{"compound": "MgPd₆As₂", "space_group": "C2/m", "method": "DFT (r2SCAN)", "NN Pd–As separation [Å]": 2.51, "NN Mg–Pd separation [Å]": 2.63}
{"compound": "NaLi₃CoTeO₆", "space_group": "C2", "method": "r²SCAN+U", "band gap pressure coefficient [meV/GPa]": 18.0, "calculated slope of Eg versus the natural logarithm of volume [eV]": -1.68, "calculated volume deformation potential of the minimum direct band gap [eV]": -1.78, "volume scaling exponent of the magnetic moment": -0.02, "hydrostatic bulk modulus [GPa]": 93.3}
{"compound": "NdTe2", "space_group": "P4/nmm", "method": "r²SCAN+rVV10", "⟨V_Bader⟩(Nd) [Å^3]": 20.7, "⟨V_Bader⟩(Te) [Å^3]": 35.6}
{"compound": "K₂NaPuBr₆", "space_group": "P2₁/c", "method": "r²SCAN+rVV10", "effective mass of electrons [mₑ]": 46.00}
{"compound": "Li₄Dy₃BiS₈", "space_group": "R3̄m", "method": "hybrid DFT (HSE06)", "remark": "4f levels left out", "calculated energy band gap [eV]": 2.80}
{"compound": "La2Rh4PtB4", "space_group": "Fmmm", "method": "DFT (r2SCAN)", "electronic density of states N(EF) with SO coupling [per eV per atom]": 0.41, "E_coh with spin-orbit coupling [eV/atom]": 6.07}
{"compound": "Os₂OF₈", "space_group": "C2/m", "method": "r²SCAN+rVV10", "distance to the convex hull [meV per atom]": 49, "E_coh [eV/atom]": 4.28, "crystal density [g cm⁻³]": 5.70, "heat of formation with spin-orbit effects included [eV/atom]": -1.822}
{"compound": "ZnN2F2", "space_group": "P-3m1", "method": "r²SCAN+rVV10", "average volume per atom [Å^3/atom]": 13.6}
{"compound": "CdNpVO₆", "space_group": "C2/c", "method": "r²SCAN+U", "average volume per atom [Å^3/atom]": 14.3}
{"compound": "Mg2HfPd9", "space_group": "P4/mmm", "method": "DFT (r2SCAN)", "real part ε1 of the complex permittivity for 633 nm light": 13, "imaginary part of the dielectric function at 633 nm": 25}
{"compound": "Sc₄Mo₂In₃C₃", "space_group": "C2/c", "method": "DFT (r2SCAN)", "average volume per atom [Å^3/atom]": 16.6}
{"compound": "HfS₂", "space_group": "P6₃/mmc", "experiment": "HfS2 (1T, CdI2-type, P-3m1): band gap = 1.99 eV (300 K, optical absorption)", "method": "GW (G0W0@r²SCAN)", "calculated energy band gap [eV]": 2.27}
{"compound": "Ca₂Ir₄ZnP₃", "space_group": "P4̄m2", "method": "DFT (r2SCAN)", "average volume per atom [Å^3/atom]": 16.3}
{"compound": "VW2Al", "space_group": "Ama2", "method": "DFT (r2SCAN)", "Fermi-level DOS projected onto V 3d orbitals (per eV per V atom)": 0.84, "Fermi-level DOS projected onto W 5d orbitals (per eV per W atom)": 0.30, "Fermi-level DOS projected onto Al 3p orbitals (per eV per Al atom)": 0.11}
{"compound": "InVSbO₆", "space_group": "C2/c", "method": "r²SCAN+U", "modulus of rigidity (G) [GPa]": 80.5, "Young's modulus of elasticity [GPa]": 209, "ν": 0.30, "crystal density [g cm⁻³]": 6.13, "hydrostatic bulk modulus [GPa]": 167, "A^U": 0.23}
{"compound": "C9H15N3O6S", "space_group": "P-1", "method": "hybrid DFT (HSE06)", "calculated energy band gap [eV]": 3.23}